Sr₃Sc₄O₉ (#146) by DFT-HSE06 → calculated Eg 5.08 eV
anti-NiAs-type NbN, [11̄00] axis strained uniaxially by -0.75% by DFT-PBEsol → lowest optical-branch frequency at the BZ center (negative for an imaginary mode) 177.8 cm⁻¹
CeTaSbO (#129) by SevenNet-l3i5 (machine-learned potential) → enthalpy of formation -1.42 eV per atom
Sr3Ga2SnPb (Imm2) by DFT-PBEsol → enthalpy of formation -0.59 eV per atom
Mg₂CdZnSe₄ (#8) by DFT-HSE06 → lowest optical-branch frequency at the BZ center (negative for an imaginary mode) 44.24 cm⁻¹
MgBi₂HfO₆ (#146), [112̄0]–[0001] shear strain: +3% by MS0 → strain energy 1.728 meV per atom, σ_shear 1.232 GPa
AgSn (#10) by DFT-PBEsol → density ρ 8.987 g/cc, average nearest-neighbor distance 2.989 Å, unit cell dimension a 5.152 Å, b 3.217 Å, c lattice constant 7.943 Å, ∠(a, c) of the conventional cell 107.4 deg
GaSi₂Ge (#160) by DFT (LDA) → enthalpy of formation 0.34 eV per atom
MgCd₄ZnO₆ (#6) by DFT-PBEsol → mh* (harmonic average over directions) 0.458 m₀, GH 17.61 GPa, aggregate Young's modulus Y (VRH) 49.57 GPa, maximum zone-centre vibrational frequency of the computational cell 605.5 cm⁻¹, ΔH_mix relative to Mg₅ZnO₆ (P4̄m2) and Cd₅ZnO₆ (P4̄m2) 6.142 meV per atom, Poisson's ratio (Voigt–Reuss–Hill average) 0.407
Ta2GaC MAX phase (P63/mmc) by HISS+SOC → volume 14.0 Å³ per atom
Mn2CoGa (F-43m), +0.8% biaxial strain in the (111) plane by MS-PBEl → volume 12.9 Å³ per atom
Cu₂GaAlOSe₃ (#1) by DFT-PBEsol (remark: without LO-TO splitting) → ω_max(Γ) 639 cm⁻¹
Ca3Cu2O5 (Immm) by r²SCAN+rVV10 → DOS within ~0.4 eV of EF 0.187 states/eV per atom
NaLiCdTiO₄ (#82), -1.5% (001) biaxial strain by r²SCAN+D3(BJ) → orientationally averaged electronic relative permittivity εr,∞ 3.372, static refractive index n(0) averaged over directions 1.836, double refraction (ne − no) 0.072
BaSr₃Ag₄Sb₄ (#12) by DFT-PBEsol (remark: without LO-TO splitting) → ω_max(Γ) 169 cm⁻¹
BiSI (#11) by HSE06+D3 → calculated min. direct gap 2.519 eV [experiment: BiSI (Pnma): smallest direct gap 1.63 eV (room-temperature photoluminescence peak)]